GGA-PBEsol predicts that diamond cubic Si has a shear modulus (VRH average) of 61.77 GPa, a Young's modulus (Voigt–Reuss–Hill average) of 151.3 GPa, a C11 of 154.8 GPa, a C12 of 59.96 GPa and a C44 of 73.72 GPa. In the lab, it shows a shear modulus of 66.5 GPa, a Young's modulus of 162 GPa, a C11 of 165.77 GPa (diamond structure, 298 K), a C12 of 63.5 GPa (single crystal, Debye-Sears effect) and a C44 of 79.5 GPa (single crystal). SevenNet-l3i5 (machine-learned potential) predicts that Nb3W3PtAl intermetallic in #146 has a shear modulus (VRH average) of 67.36 GPa, a Young's modulus (Voigt–Reuss–Hill average) of 181.9 GPa, a C11 of 286.1 GPa, a C12 of 150.2 GPa, a C13 of 168.7 GPa and a C33 of 274.1 GPa. GGA-PBE predicts that HgZnSTe in R3m has a shear modulus (VRH average) of 19.10 GPa, a Young's modulus (Voigt–Reuss–Hill average) of 50.45 GPa, a C11 of 76.65 GPa, a C12 of 32.99 GPa, a C13 of 29.11 GPa and a C33 of 86.85 GPa. MACE-MPA-0 (machine-learned potential) predicts that Cs2Sr2Cl3Br3 in P-4m2 has a shear modulus (VRH average) of 9.05 GPa, a Young's modulus (Voigt–Reuss–Hill average) of 23.50 GPa, a C11 of 45.01 GPa, a C12 of 6.33 GPa, a C13 of 6.47 GPa and a C33 of 45.43 GPa. GGA-PBE predicts that Ba2SrHf3O9 in P4/mmm has a shear modulus (VRH average) of 97.35 GPa, a Young's modulus (Voigt–Reuss–Hill average) of 241.8 GPa, a C11 of 314.7 GPa, a C12 of 77.82 GPa and a C13 of 76.48 GPa. MEAM (force field) predicts that body-centered cubic Ir (remark: doubtful: the cell is unstable against strain in DFT) has a shear modulus (VRH average) of 140.8 GPa, a Young's modulus (Voigt–Reuss–Hill average) of 358.0 GPa and a Poisson's ratio (Hill) of 0.271. Experimentally, Ir (Fm-3m) has a Young's modulus of 524 GPa (annealed) and a Poisson's ratio of 0.26. Experimentally, Ir (fcc, Fm-3m) has a shear modulus of 209 GPa. MACE-MPA-0 (machine-learned potential) predicts that ordered Sn0.5Si0.5O2 in #5 has a shear modulus (VRH average) of 19.37 GPa, a Young's modulus (Voigt–Reuss–Hill average) of 48.96 GPa, a Poisson's ratio (Hill) of 0.264, a polycrystalline longitudinal sound velocity of 4.383 km/s, an isotropic aggregate V_S of 2.482 km/s and a Debye temperature Θ_D from the average sound velocity of 310.4 K. r²SCAN gives Th2AsO2I in #99 a shear modulus (VRH average) of 34.08 GPa, a Young's modulus (Voigt–Reuss–Hill average) of 80.26 GPa, a C11 of 166.2 GPa, a C12 of 18.39 GPa and a C13 of 24.51 GPa. r²SCAN predicts that Heusler Ru2TiSn has a shear modulus (VRH average) of 120.3 GPa, a Young's modulus (Voigt–Reuss–Hill average) of 307.0 GPa, a C11 of 393.3 GPa, a C12 of 146.1 GPa and a C44 of 118.1 GPa. MACE-MPA-0 (machine-learned potential) predicts that Ga3P2As in P3m1 (on the lattice of In3P2As) has a shear modulus (VRH average) of 27.36 GPa, a Young's modulus (Voigt–Reuss–Hill average) of 53.59 GPa, a C11 of 55.31 GPa, a C12 of -0.40 GPa, a C13 of -3.91 GPa and a C33 of 60.29 GPa. MACE-MPA-0 (machine-learned potential) predicts that BeMn2S2Se in #156 (remark: not the ground state) has a shear modulus (VRH average) of 13.34 GPa, a Young's modulus (Voigt–Reuss–Hill average) of 35.78 GPa, a C11 of 44.31 GPa, a C12 of 19.48 GPa, a C13 of 34.70 GPa and a C33 of 122.0 GPa. GGA-PBEsol gives vanadium nickel arsenide (VNiAs) in #216 (constrained to the VNiSb lattice) a shear modulus (VRH average) of 24.39 GPa, a Young's modulus (Voigt–Reuss–Hill average) of 65.75 GPa, a C11 of 92.04 GPa, a C12 of 62.04 GPa, a C44 of 33.79 GPa and a largest local spin magnetic moment μ_spin of 1.841 μB.